DFT results

r2SCAN run on NiCoFe6 (No. 187) finished: net magnetization = 2.4 Bohr magnetons per atom
PBEsol run on ZnAgCaSi2 (No. 5) finished: V/N = 18 Å³/atom
r2SCAN run on TiNbGa2As2 (P4mm) finished: bulk modulus = 124 GPa
PBEsol run on PbAl2HfO6 (Amm2) finished: bulk modulus = 157 GPa
PBEsol run on RbCs3OI2 (No. 71), (001) plane strained biaxially by +1% finished: calculated band gap = 1.0 eV
SevenNet-0 (machine-learned potential) run on ordered CaMg0.25Zn0.75Ge (No. 44) (remark: without LO-TO splitting) finished: highest Γ-point phonon frequency = 276 cm^-1
PBEsol run on CuPt5Ni4 (No. 123) finished: net magnetization = 0.4 Bohr magnetons per atom
r2SCAN run on SnCdLi2 (No. 216) (remark: without LO-TO splitting) finished: highest Γ-point phonon frequency = 288 cm^-1
r2SCAN run on ZnEu (No. 62) (remark: doubtful: it relaxed to a cell whose proportions differ from the given one's by over 8%) finished: V/N = 28 Å³/atom; vs expt.: ZnEu (Pm-3m): volume 27.61 Å³/atom (diffraction)
r2SCAN run on AlTi2BaO6 (No. 8), uniaxial strain ε = +2% along [001] finished: lattice parameter along the a axis = 9.178 Å, length of lattice vector b = 5.585 Å, cell length c = 5.417 Å, density = 5.253 g/cc, avg. NN distance rNN = 1.989 Å, shortest center-to-vertex distance in the Ba coordination polyhedron = 2.458 Å
rev-vdW-DF2 run on Zn4RuLu (No. 216) (remark: doubtful: the average over energy may be far from the value at the Fermi level itself, and can even change the other way) finished: electronic density of states near the Fermi level (within about 0.2 eV) = 0.611 states/eV per atom
HSE06+D3 run on C18H8N4O2 (No. 12), under an applied pressure of 1.5 GPa finished: lattice parameter along the a axis = 10.16 Å, length of lattice vector b = 15.75 Å, cell length c = 3.659 Å, density = 1.775 g/cc, avg. NN distance rNN = 1.198 Å, shortest center-to-vertex distance in the C coordination polyhedron = 1.082 Å; vs expt.: C18H8N4O2 (C2/m): a = 10.591, b = 16.035, c = 3.802 Å (296 K, X-ray diffraction, on the paper's own axes)
RPA@r2SCAN run on cubic double perovskite TaAlSr2O6 finished: formation energy = -3.4 eV per atom
r2SCAN run on SnPdCa (No. 14) finished: formation energy = -0.8 eV per atom
r2SCAN+D3(BJ)-ATM run on InRh2V2 (No. 139) finished: formation energy = -0.4 eV per atom
PBEsol run on FeRu4CoAl6 (Amm2) (remark: not the ground state) finished: formation energy = -0.6 eV per atom
r2SCAN run on AlFe2 (No. 164) finished: C12 = 99.48 GPa, C13 = 54.21 GPa, C33 = 369.9 GPa, C44 = 77.03 GPa, highest spin moment of any atom = 2.562 μ_B, ν (Hill average) = 0.271
HSE06 run on ScTe (No. 194), (10-10) plane strained biaxially by +1.5% finished: calculated band gap = 0.0 eV
rVV10 run on C6H4F4Br2N2 (No. 2) finished: formation energy = -0.5 eV per atom
r2SCAN run on Fe3As2O8 (No. 2) finished: highest spin moment of any atom = 3.481 μ_B
HSE06 run on Mg5Y3 (I4/mmm) finished: formation energy = -0.1 eV per atom
r2SCAN+rVV10 run on Pd5ZnBi (P4/mmm), +1% biaxial strain in the (001) plane (remark: doubtful) finished: electronic density of states near the Fermi level (within about 0.2 eV) = 0.551 states/eV per atom
PET-OMAD-S (machine-learned potential) run on zincblende Sn0.5Ge0.5 finished: bulk modulus = 49 GPa
MACE-MPA-0 (machine-learned potential) run on WTiNb2C4 (No. 156) finished: V/N = 13 Å³/atom